Simulation summary

CoZnO2 [P3m1, #156] (-1.2% (0001) biaxial strain) was studied in GGA-PBEsol, where its V/N equals 11.4 Å^3/atom.
NaCl-type potassium iodide (uniaxial strain ∥ [110]: -0.5%) was studied in AM05, where its calculated Eg (direct) equals 4.055 eV. Experiment gives unstrained KI (Fm-3m) a band gap of 6.32 eV (from Wannier series limit, n=1 and 2 lines, optical exciton series).
Sc2AlN3 [C2/m, #12] (-4.5% [100] uniaxial strain, lateral dimensions fixed) was studied in GGA-PBEsol, where its average nearest-neighbor distance equals 2.099 angstrom, its minimum first-shell coordination distance d_min of N equals 2.051 angstrom and its longest N–X distance (X = first-shell neighbor) equals 2.242 angstrom.
Within GGA-PBE, scandium niobate (ScNbO4) [P-4m2, #115] (keeping the AlNbO4 lattice) is found to have a calculated Eg (direct) of 2.295 eV. As measured, unstrained ScNbO4 (monoclinic wolframite-type, P2/c) has a band gap of 4.8 eV (powder, UV-vis diffuse reflectance).
ZnS [P3m1] (+4.5% shear strain between [1-100] and [11-20]) was studied in GGA-PBE, where its E_strained − E_unstrained equals 4.298 meV/atom and its shearing stress (τ) equals 1.544 GPa.
Within SevenNet-0 (machine-learned potential), Fe3Co2Ni7 [P-4m2, #115] (under biaxial strain of +2.4% in the (001) plane, other dimensions fixed) is found to have an E_strained − E_unstrained of 14.55 meV/atom and a mean biaxial stress (tension positive) of 8.555 GPa.
La7Rh3 [P6_3mc, #186] was studied in DFT-LDA (remark: doubtful: it includes the strain energy of another functional's geometry), where its formation energy per atom equals -0.46 eV/atom.
Nb4ZrN5 [R-3m, #166] was studied in DFT-LDA, where its mass density equals 8.365 g/cm^3, its average nearest-neighbor distance equals 2.186 angstrom, its cell length a equals 3.110 angstrom, its unit-cell edge length c equals 37.89 angstrom and its average Zr-site bond length (6 nearest neighbors) equals 2.237 angstrom.
K3Ca2SbO6 [Fddd, #70] (uniaxial strain ∥ [010]: -1.2%) was studied in MACE-MPA-0+D3(BJ) (machine-learned potential), where its V/N equals 14.9 Å^3/atom.
LaBiFe2O6 [R3, #146] was studied in PET-OMat-S (machine-learned potential), where its c44 equals 58.45 GPa, its VRH Poisson's ratio equals 0.278, its aggregate compressional wave velocity VP equals 5.290 km s⁻¹, its transverse wave speed cT in a polycrystalline solid equals 2.932 km s⁻¹ and its Debye temperature from elastic wave velocities equals 416.7 K.
Within r2SCAN meta-GGA, delafossite PtCoO2 (remark: doubtful) is found to have a density of states within about 0.2 eV of the Fermi energy of 0.124 states/eV per atom.
Ge13Si3 [Cm] was studied in HSE06@PBE, where its calculated Eg equals 0.70 eV.